DFT results

Measurements on SrS2 (C2/c) find a band gap of 2.47 eV (nanostructure, diffuse reflectance). Calculations on SrS2 [C2/c] with mBJ yield a calculated band gap of 2.3 eV.
With HISS+SOC, we obtain for AgZr3 [P-6m2] a calculated band gap of 0.0 eV.
Calculations on CaRhO₆Br [#149] (on the lattice of CaRhO6I) with LAK yield a calculated band gap of 0.8 eV.
Calculations on ordered Mg₀.₂Hg₀.₈Se [#160] with B3LYP+SOC yield a calculated band gap of 0.2 eV.
Calculations on ordered Cd₀.₂₅Hg₀.₂₅Zn₀.₅Se [#156] (at 4 GPa) with DD-r2SCANH yield a calculated band gap of 1.5 eV.
Calculations on CrVCoSi [F-43m] with DFT-HSE06 (remark: doubtful) yield a calculated band gap of 1.0 eV.
With GW (G0W0@r2SCAN), we obtain for ordered In₀.₂Ga₀.₄Al₀.₄N [#8] a calculated band gap of 2.9 eV.
Calculations on CsKNaAs (cesium potassium sodium arsenide) [#164] (on the lattice of CsKNaP) with DFT-HSE06 yield a calculated band gap of 0.7 eV.